Calculated properties

DFT (PBE) run on CoFe3 [P4/mmm, tetragonal] finished: net magnetization = 2.26 μ_B/atom; vs lab value: Fe0.75Co0.25 (alloy, Im-3m): saturation moment per atom 2.45 μB (magnetization)
DFT (PBE) run on (0001) Pt2Ni surface [P-3m1, trigonal], 6.5-Å-thick slab finished: net magnetization = 0.54 μ_B/atom
DFT (PBEsol) run on (11-20) NiCu surface [P-6m2, hexagonal], 7.4-Å-thick slab finished: net magnetization = 0.17 μ_B/atom
DFT (PBE) run on Cu2Sb-type MnAlGe [P4/nmm], (001) surface, 11.7 Å film finished: net magnetization = 0.73 μ_B/atom
TPSS run on Ti4CrWN6 [C2/m] finished: net magnetization = 0.17 μ_B/atom
DFT (PBEsol) run on (100) CoFe surface [Cmmm, orthorhombic], 5.6-Å-thick slab finished: net magnetization = 2.29 μ_B/atom
DFT (PBEsol) run on (100) Pd2Ni3 surface [C2/m, monoclinic], 11.2-Å-thick slab finished: net magnetization = 0.58 μ_B/atom
DFT (PBE) run on (100) tetragonal Fe2As surface, 7.3-Å-thick slab finished: net magnetization = 1.55 μ_B/atom
DFT-LDA run on MnFeTe2 [P-3m1, trigonal] finished: net magnetization = 1.28 μ_B/atom
DFT (PBE) run on PdNi5 [C2/m, monoclinic] finished: net magnetization = 0.60 μ_B/atom
revPBE run on (111) fcc Co surface, 8.0-Å-thick slab finished: net magnetization = 1.67 μ_B/atom
DFT (PBE) run on MnZnCoGaN [Pmmm, orthorhombic] finished: net magnetization = 0.48 μ_B/atom
DFT (PBEsol) run on MnRhP4 [P2/m, monoclinic] finished: net magnetization = 0.02 μ_B/atom
r2SCAN meta-GGA run on (001) MoFe2B4 surface [Immm, orthorhombic], 18.7-Å-thick slab finished: net magnetization = 0.38 μ_B/atom
DFT (PBEsol) run on (110) half-Heusler NiMnSb surface, 4.1-Å-thick slab finished: net magnetization = 1.34 μ_B/atom
WC run on Mn2BiAs [P-6m2, hexagonal] finished: net magnetization = 1.52 μ_B/atom
DFT-LDA run on (11-20) Co3Ge2 surface [P-6m2, hexagonal], 3.9-Å-thick slab finished: net magnetization = 0.74 μ_B/atom
vdW-DF2 run on NiAg, (110) thin film, ca. 8 Å thick, outermost silver exchanged for copper finished: net magnetization = 0.24 μ_B/atom
r2SCAN meta-GGA run on SmScIr4 [F-43m, cubic] finished: net magnetization = 0.84 μ_B/atom
DFT (PBEsol) run on (11-20) MnNbAs2 surface [P-3m1, trigonal], 6.8-Å-thick slab finished: net magnetization = 0.93 μ_B/atom
DFT (PBE) run on (100) LaMnFeGe2 surface [I-4m2, tetragonal], 8.2-Å-thick slab finished: net magnetization = 0.79 μ_B/atom
DFT (PBEsol) run on CrFe2, (10-10) thin film, thickness ≈ 10 Å, indexed as {211} in the underlying cubic cell, Ni substituted for the outermost Fe finished: net magnetization = 0.81 μ_B/atom
DFT (PBEsol) run on Ag, (001) thin film, ca. 10 Å thick, outermost silver exchanged for iron finished: net magnetization = 1.22 μ_B/atom
DFT (PBE) run on D022 CrNi3 (remark: not the ground state) finished: net magnetization = 0.32 μ_B/atom
DFT (PBE) run on FeNiB2, (010) thin film, film thickness ~9 Å, plane indexed on the ordered lattice, Mn replacing the outermost Fe atoms finished: net magnetization = 0.14 μ_B/atom
DFT-LDA run on Mn2CdSi [P4/mmm] finished: net magnetization = 1.07 μ_B/atom
DFT-LDA run on PrTiO3 [R-3c, rhombohedral] finished: net magnetization = 0.49 μ_B/atom; vs lab value: PrTiO3 (phase not stated): saturation moment per atom 0.1 μB (4.2 K, net moment of non-collinear magnetic structure, magnetization)
DFT (PBEsol) run on (110) L21 MnFe2Si surface, 7.8-Å-thick slab (remark: doubtful) finished: net magnetization = 0.38 μ_B/atom
TPSS run on ZrVTe8 [P422, tetragonal] finished: net magnetization = 0.08 μ_B/atom
DFT (PBE) run on (100) FeYAsS surface [P4/nmm, tetragonal], 4.4-Å-thick slab finished: net magnetization = 0.50 μ_B/atom
DFT (PBE) run on alpha-LiErO2 finished: net magnetization = 0.75 μ_B/atom
LDA (VWN) run on AlVSe4 [P2/m, monoclinic], 2D sheet, 2L finished: net magnetization = 0.00 μ_B/atom